SO2 in P1 (at 0.5 GPa) was studied in HSE06+D3, where its cell volume per atom equals 18.3 Å^3/atom. Experimentally, SO2 (Aea2) at ambient pressure has a volume of 18.45 Å³/atom (143 K, diffraction). BaInPtSn2 in Imm2 was studied in DFT-r2SCAN, where its lowest zone-center optical phonon frequency (negative if imaginary) equals 49.07 1/cm. C15 Co2Ti in Fd-3m was studied in DFT-HSE06, where its E_f equals 0.28 eV atom⁻¹. Within rVV10, Se2TaTe2W in P3m1 (-1% equibiaxial strain in (0001)) is found to have a lowest zone-center optical phonon frequency (negative if imaginary) of 18.38 1/cm. AgAuCaIn in F-43m was studied in DFT-HSE06, where its mean density of states in a window of roughly ±0.2 eV centred on E_F equals 0.341 states/eV per atom, its average v_F equals 10.58 10⁵ m/s, its Hill-averaged shear modulus G_H equals 18.35 GPa, its Hill-averaged Young's modulus equals 50.02 GPa, its c11 equals 77.50 GPa and its c12 equals 52.46 GPa. Within HSE06+D3, nitrogen (N) in Cmcm (+3% strain along [010], no Poisson relaxation) is found to have a calculated band-gap energy of 9.63 eV. In experiments on N2 (Pa-3), the optical gap is 8.5 eV (film, 6 K, VUV absorption). Within DFT-r2SCAN, Al2Ga2N3P in Cmm2 is found to have a lowest zone-center optical phonon frequency (negative if imaginary) of 156.4 1/cm. Within DFT-r2SCAN, Ba2Cl6Sr in P-62m ([1-100], [0001] shear strain component = +3%) is found to have a mean nearest-neighbour distance of 3.098 Å, a shortest bond length from Sr to its first coordination sphere of 2.973 Å and a maximum first-shell Sr–neighbour separation r_max of 3.270 Å. Within SevenNet-0 (machine-learned potential), CdMgPbSnTe4 in P2/m is found to have a cell volume per atom of 30.8 Å^3/atom. In3La2Zn in Cm was studied in DFT-PBEsol (remark: without LO-TO splitting), where its ω_max(Γ) equals 170 1/cm. AgH6IrKNa in F-43m was studied in DFT-PBEsol (remark: doubtful), where its m_h* (harmonic average over directions) equals 1.736 m_e. Au2Ge2TiY in P3m1 was studied in MACE-MPA-0 (machine-learned potential), where its E_f equals -0.56 eV atom⁻¹. CuAu-ordered CuAlSe2 in P-4m2 was studied in PET-OMAD-S (machine-learned potential) (remark: without LO-TO splitting), where its ω_max(Γ) equals 381 1/cm. Cu2Ge2LaMg in P-3m1 was studied in DFT-PBEsol, where its resistivity–mean free path product in the basal plane equals 16.19 10⁻¹⁶ Ω m², its ρλ along the c-axis equals 14.41 10⁻¹⁶ Ω m², its Voigt-Reuss-Hill Poisson ratio ν_VRH equals 0.251, its longitudinal sound velocity v_l (polycrystalline) equals 4.966 km s⁻¹, its transverse sound velocity v_t of the polycrystalline aggregate equals 2.865 km s⁻¹ and its Debye temperature (elastic) equals 361.4 K. SrPbHf2O6 in Imm2 was studied in PET-OMAD-S (machine-learned potential) (remark: without LO-TO splitting), where its ω_max(Γ) equals 790 1/cm. C6NbSi4Ti in Pmm2 was studied in MACE-MPA-0 (machine-learned potential) (remark: without LO-TO splitting), where its ω_max(Γ) equals 767 1/cm. Pt2CuAl in P4/mbm (on the lattice of Pt2PdAl) was studied in DFT-r2SCAN, where its mean nearest-neighbour distance equals 2.682 Å and its average Cu-site bond length (12 nearest neighbors) equals 2.759 Å. NV2Zr in P4/nmm was studied in PET-MAD-S 1.6 (machine-learned potential), where its E_f equals -0.99 eV atom⁻¹. Within DFT-HSE06, Cs2F6InTl in Fm-3m is found to have a calculated min. direct gap of 5.948 eV. cesium auride (CsAu) in Fm-3m was studied in DFT (LDA), where its cell volume per atom equals 41.2 Å^3/atom. In experiments on CsAu (Pm-3m), the volume is 38.60 Å³/atom (293 K, diffraction). Within SevenNet-0+D3(BJ) (machine-learned potential), Rb2NaTlI4 in P2/m is found to have a cell volume per atom of 43.0 Å^3/atom. Within DFT-PBEsol, hexagonal molybdenum phosphide (+1.5% equibiaxial strain in (0001)) is found to have a phonon-limited basal-plane resistivity at 300 K of 12.25 uOhm cm, a phonon-limited resistivity along the c axis at 300 K of 8.867 uOhm cm, an e-ph coupling constant of 0.268 and a mean free path of electrons at 300 K of 10.48 nm. GaGeO3 in P-31m (-1.2% uniaxial deformation along [11-20]) was studied in DD-PBE0, where its calculated band-gap energy equals 4.92 eV. Within DFT-r2SCAN, WPt in Pmma (remark: without LO-TO splitting) is found to have an ω_max(Γ) of 186 1/cm.